Computed values

formula & space group & experiment & functional & remark & result \\
\hline
Hg$_{6}$SSe$_{2}$Te$_{3}$ & #156 & - & DFT-r2SCAN & - & density 7.704 g/cm³; mean distance to the nearest neighbour 2.704 Å; lattice constant a 4.480 Å; lattice constant c 22.02 Å; mean distance from the Hg site to its 4 nearest neighbours 2.750 Å \\
PbSi$_{4}$O$_{9}$ & #5 & - & evGW@r2SCAN & - & calculated band gap 5.84 eV \\
ZrTiNb$_{2}$Si$_{2}$ (zirconium titanium niobium silicide) & #99 & - & PET-MAD-S 1.6 (machine-learned potential) & without LO-TO splitting & top optical phonon 375 cm⁻¹ \\
PdCu3 & P63/mmc & PdCu3 (P4/mmm): volume = 12.50 Å³/atom (diffraction) & DFT-PBEsol & - & volume 12.2 Å³ per atom \\